Ga2 Ge2 Ir1 Rh1 Ru1 Zn1 in Pnn2, No. 34 by r2SCAN meta-GGA => volume 14.9 A^3/atom
Ac2 H1 O2 P1 in Cmcm, No. 63 by r2SCAN+D4 => volume 19.2 A^3/atom
Mn6 O12 W1 in R-3, No. 148 by r2SCAN meta-GGA => volume 10.3 A^3/atom
In4TeSe2 in Pnnm by r2SCAN+rVV10 => volume 29.0 A^3/atom
Cd2 Mn1 Ni1 O4 in P2/c, No. 13 by r2SCAN+U => volume 11.5 A^3/atom
VH2 in I4/mmm by r2SCAN meta-GGA => volume 6.6 A^3/atom [observed: VH2 (Fm-3m): volume 6.49 Å³/atom (diffraction)]
Ga1 O6 Sb3 in P21/c, No. 14 by r2SCAN+rVV10 => volume 15.3 A^3/atom
Pt7Se8 in P-3m1 by rev-vdW-DF2 => volume 20.0 A^3/atom
Au1 Te2 Y1 in P-421m, No. 113 by r2SCAN meta-GGA => volume 28.9 A^3/atom
Nb4 Ni1 Te4 in Pbam, No. 55 by r2SCAN+rVV10 => volume 25.9 A^3/atom
AgHgAsF6 in P3, no spin by r2SCAN+rVV10 => volume 14.8 A^3/atom
Cd3O2S in Cc by HSE06 hybrid DFT => volume 18.8 A^3/atom